{"formula": "CaZrO3", "sg": "Cmcm", "observed": "CaZrO3 (Pm-3m): volume = 12.99 Å³/atom (diffraction)", "xc": "SevenNet-l3i5 (machine-learned potential)", "volume per atom [Å³/atom]": 13}
{"formula": "Ta4Mo3", "sg": "R-3m", "xc": "r2SCAN meta-GGA", "volume per atom [Å³/atom]": 17}
{"formula": "Cu2ZnO4", "sg": "Fd-3m", "xc": "SevenNet-l3i5 (machine-learned potential)", "volume per atom [Å³/atom]": 11}
{"formula": "NaAgC2", "sg": "P4/mmm", "xc": "HSEsol", "volume per atom [Å³/atom]": 18}
{"formula": "CdHg2Se3", "sg": "Cmc21", "xc": "r2SCAN0", "volume per atom [Å³/atom]": 29}
{"formula": "IrRh2Zn", "sg": "I4/mmm", "xc": "GGA-PBEsol", "volume per atom [Å³/atom]": 14}
{"formula": "NdTeCl", "sg": "P4/nmm", "xc": "GGA-PBEsol", "volume per atom [Å³/atom]": 26}
{"formula": "Al2InGa3As2Sb4", "sg": "C2", "xc": "HSE06 hybrid DFT", "volume per atom [Å³/atom]": 22}
{"formula": "Ru2Te3", "sg": "R-3", "xc": "PET-OMat-S (machine-learned potential)", "volume per atom [Å³/atom]": 23}
{"formula": "V5Au", "sg": "Cmmm", "xc": "MACE-MPA-0 (machine-learned potential)", "volume per atom [Å³/atom]": 14}
{"formula": "ScTaCo2Bi2", "sg": "Pmn21", "xc": "r2SCAN+rVV10", "volume per atom [Å³/atom]": 19}
{"formula": "HfTi2Sb", "sg": "Cmcm", "xc": "r2SCAN meta-GGA", "volume per atom [Å³/atom]": 19}
{"formula": "WAl3", "sg": "Fmmm", "xc": "PET-OMAD-S (machine-learned potential)", "volume per atom [Å³/atom]": 15}
{"formula": "NiAuZn3", "sg": "P21/m", "xc": "PET-OMat-S (machine-learned potential)", "volume per atom [Å³/atom]": 14}
{"formula": "Pb2SeTe", "sg": "P2/m", "xc": "r2SCAN meta-GGA", "volume per atom [Å³/atom]": 32}
{"formula": "Pb3Se2Te", "sg": "P-3m1", "xc": "PET-OMat-S (machine-learned potential)", "volume per atom [Å³/atom]": 32}
{"formula": "Y2Sb4O8BrCl", "sg": "I4/mmm", "xc": "SevenNet-0 (machine-learned potential)", "volume per atom [Å³/atom]": 16}
{"formula": "Mg2Ge2PAs3", "sg": "P1", "xc": "HSE06 hybrid DFT", "volume per atom [Å³/atom]": 24}
{"formula": "CoPt4Ni4", "sg": "I4/mmm", "xc": "r2SCAN meta-GGA", "volume per atom [Å³/atom]": 13}
{"formula": "B4 MgSe", "xc": "r2SCAN meta-GGA", "volume per atom [Å³/atom]": 26}
{"formula": "ScAgSn", "sg": "P-6m2", "observed": "ScAgSn (P-62m): volume = 20.94 Å³/atom (293 K, diffraction)", "xc": "SevenNet-0 (machine-learned potential)", "volume per atom [Å³/atom]": 22}
{"formula": "Sc3PdGa2", "sg": "P4/mmm", "xc": "SevenNet-l3i5 (machine-learned potential)", "volume per atom [Å³/atom]": 19}
{"formula": "gupeiite (Fe3Si)", "observed": "volume = 11.34 Å³/atom (diffraction)", "xc": "MS2", "remark": "doubtful: the cells may be in different spin or electronic states, so their differences needn't come from the stated change", "volume per atom [Å³/atom]": 11}
{"formula": "Co4SiGe3", "sg": "Cm", "xc": "GGA-PBEsol", "volume per atom [Å³/atom]": 12}